B33 ZrPd / r²SCAN / mean atomic volume 19 Å3/atom
SiC (3C polytype, 20 µm layer, dopant conc. 4E+15 cm⁻³) / Band-to-band tunnelling model with HSE06 gap and PBE momentum matrix elements (remark: an upper limit) / log₁₀ of the tunnelling current density Jt at the breakdown voltage -20 A/cm²
Ba2Rh5B4 (space group Fmmm) / r²SCAN / surface energy of the most stable facet and termination 0.56 J m-2
Cs2PdPt2S4 (space group Cmcm) / r²SCAN+rVV10 / mean atomic volume 26 Å3/atom
neighboring F–Y pair with F in fourfold coordination in 3.2 nm of HfO2 atop 1.4 nm of SiO2 / PBEsol / equivalent oxide thickness 2.12 nm
Ag2NiO2 (space group C2/m) / r²SCAN / heat of formation -0.6 eV per atom
BaHgF4 (space group C2/m) / r²SCAN / mean atomic volume 17 Å3/atom
Ho2O2Se (space group P-3m1) / HSE06 (remark: 4f levels left out) / calculated minimum direct band gap 3.28 eV
GdCoP2 (space group P4/nmm) / r²SCAN (remark: the magnetic order is undecided) / net magnetization 1.9 Bohr magnetons per atom
LiMgVO4 (space group Cmcm) / r²SCAN+rVV10 / crystallographic density Dx 3.27 g/cm³ / energy relative to competing phases -5 meV/atom / cohesive energy 5.59 eV per atom
C: diamond with 1 C and 3 H added, in charge state +1, structure 24ced7 / our DFT code (PBEsol) / energy difference ΔE with respect to the starting configuration -0.33 eV
Cu2ZrBr6 (space group R-3) / HSE06 / calculated energy band gap 2.5 eV
delafossite CuGaO2 (space group R-3m), (01-12) surface / r²SCAN / ionization potential 4.9 eV
silver containing trace thallium at 370 °C under an applied +0.9 GPa / PBEsol (remark: positive pressure is hydrostatic tension) / solute–vacancy binding energy 0.174 eV / frequency prefactor 1.45 THz
Ti2Pb2O (0001) surface (space group P-3m1) / r²SCAN / work function Φ 4.4 eV
Pb2CoNbO6 (space group I4mm) / r²SCAN+U / calculated minimum direct band gap 1.99 eV
NaLaO2 (space group R-3m) / r²SCAN / crystallographic density Dx 5.02 g/cm³ / cohesive energy 5.51 eV per atom
GaAs grown at 600 °C (anion share 0.5) with Be at a doping level of 10^15.5 cm⁻³ / VASP (PBEsol) / common logarithm of the number of holes per cubic centimeter 16.42 / thermal ionisation energy of the acceptor 0.0202 eV / common logarithm of the solubility per cubic centimeter 20.48 / supersaturation of the dopant -1.31 eV
LiAgO2 (110) surface (space group P2_1/c) / r²SCAN+rVV10 (remark: perhaps lowered by a distortion) / specific surface energy 1.2 J m-2
Na2Po (space group Fm-3m) / r²SCAN+rVV10 / mean atomic volume 34 Å3/atom
Cu/Ni(111), 220 °C, 100 Pa / RPBE (remark: counted from water less hydrogen) / energy of adsorbed oxygen 1.16 eV
Ba2CuNiN2 (space group P2_1/m) / r²SCAN / net magnetization 0.0 Bohr magnetons per atom
In2O3: In2O3 with 4 F added and 1 O removed, in charge state −1, structure f221af / our DFT code (PBEsol) / energy difference ΔE with respect to the starting configuration 0.06 eV
β-HfNBr / r²SCAN+D4 / mean atomic volume 19 Å3/atom; vs lab value: HfNBr (Pmmn): volume = 21.12 Å³/atom (diffraction)